DFT results

Crystal; Symmetry; Functional; Remark; Result; measured
Fe2Co; Cmcm; DFT-r2SCAN; -; "density 8.22 g/cm³; signed distance to the hull of all other phases (positive above) 0 meV per atom; E_coh 4.85 eV atom⁻¹; electronic density of states at the Fermi level N(E_F) 0.35 per eV per atom"; -
Ni3Be5; Im-3m, No. 229; DFT-r2SCAN; -; bulk resistivity at room temperature 9.6 μΩ cm; -
PbGa2Al3TaO11 (0001); P6_3mc, No. 186; DFT-r2SCAN; -; surface energy 0.78 J m-2; -
ZnPt3O7; P6_3, No. 173; DFT-r2SCAN; -; formation energy from the elements -0.75 eV atom⁻¹; -
pyrite-type MgSe2; Pa-3, No. 205; r2SCAN with the gap of HSE06, with independent particles; -; "extinction coefficient k of the film at 193 nm 1.40; refractive index n of the film at 193 nm 2.98"; -
Y3InSe6; Cmc2_1, No. 36; DFT-HSE06; -; computed smallest valence-to-conduction band separation at the same k-point 2.49 eV; -
SiO2; R-3c, No. 167; DFT-r2SCAN; -; "highest zone-centre vibrational wavenumber excluding the longitudinal-optical (LO) shift 1215 cm^-1; fraction of the full-spectrum IR intensity in the strongest line between 770 and 1250 cm⁻¹ 48 %; band strength A of the most intense infrared absorption within 770–1250 cm⁻¹ 1272 km/mol per formula unit; total IR intensity per unit volume between 770 and 1250 cm⁻¹ 56.51 km/mol per Å³; strongest IR peak position (770–1250 cm⁻¹) 1075 cm^-1"; SiO2 (P42/mnm): highest zone-centre phonon 966.2 cm⁻¹ (Raman)
Ti3Nb3W2O16; P-1, No. 2; optB86b-vdW; -; average volume per atom 11.2 A^3/atom; -
LaCu3Au2; P6/mmm, No. 191; DFT-r2SCAN; -; average volume per atom 17.9 A^3/atom; -
Cu2O3 (001); Fdd2, No. 43; r2SCAN+U; may be polar; surface energy 0.90 J m-2; -
schafarzikite-type MgSb2O4; -; DFT-HSE06; -; computed smallest valence-to-conduction band separation at the same k-point 3.42 eV; -
Nd7Mn9O28; Pm, No. 6; DFT-r2SCAN; -; average volume per atom 11.6 A^3/atom; -